First-principles data

formula, symmetry, case, observed, method, remark, result
YLuSi2O7, C2, -0.8% uniaxial strain along [001], -, DFT (r2SCAN), -, maximum distance from Y to its first-shell neighbors 2.341 angstrom; ⟨ε_⊥⟩ 0.278 %
magnesium gallium antimonide Mg₁₄GaSb, "P-6m2, No. 187", -, -, DFT (PBE), -, V/N 22.5 Å3/atom
hafnium zirconium nitride HfZrN₂, "P4/mmm, No. 123", at 9 GPa, -, SevenNet-0 (machine-learned potential), -, softest optical mode frequency at q = 0 (negative if unstable) 25.35 cm⁻¹
gallium tin arsenide GaSnAs₂, "R-3m, No. 166", at 7.5 GPa, -, DFT (PBE), doubtful, average Fermi velocity 9.694 10⁵ m/s
CdIn, R-3m, -, -, rev-vdW-DF2, -, calculated bandgap energy 0.00 eV
magnesium gold germanide Mg₂AuGe, "F-43m, No. 216", -, -, PET-OMat-S (machine-learned potential), without LO-TO splitting, ω_max(Γ) 242 cm⁻¹
zirconium titanium tin selenide ZrTiSnSe₆, -, free-standing 2D crystal, -, DFT-LDA, doubtful, valence band maximum below the vacuum level 5.63 eV
Ga₂PAs, "Pmc2₁, No. 26", "+3.6% uniaxial strain along [010], other dimensions held", -, DFT (PBE), -, "energy relative to the unstrained structure 10.96 meV per atom; σ (uniaxial, tension positive) 4.427 GPa"
HfTaSi4, Pmma, -, -, DFT-LDA, -, DOS within ~0.4 eV of E_F 0.378 states/eV per atom
CsCrW2O8, Pccm, -, -, DFT (r2SCAN), -, largest single-site spin moment (m_max) 2.860 μ_B
GeSi₄C₅, "Cm, No. 8", -, -, PET-MAD-S 1.6 (machine-learned potential), -, V/N 10.7 Å3/atom
RuCoNiSi6, Imm2, -, -, DFT (r2SCAN), -, V/N 13.4 Å3/atom
HfSi₃C₄, "P3m1, No. 156", -, -, HSE06@PBE, -, "calculated direct gap E_g,dir 2.151 eV"
palladium cobalt silicide PdCoSi₄, "R-3m, No. 166", at 1.5 GPa, -, DFT (PBEsol), -, V/N 13.9 Å3/atom
barium chromium antimonide BaCrSb₂, "I4/mmm, No. 139", -, -, DFT (PBEsol), -, V/N 28.5 Å3/atom
rubidium silver oxide RbAgO, "I4/mmm, No. 139", -, volume = 23.74 Å³/atom (diffraction), DFT (r2SCAN), -, V/N 24.4 Å3/atom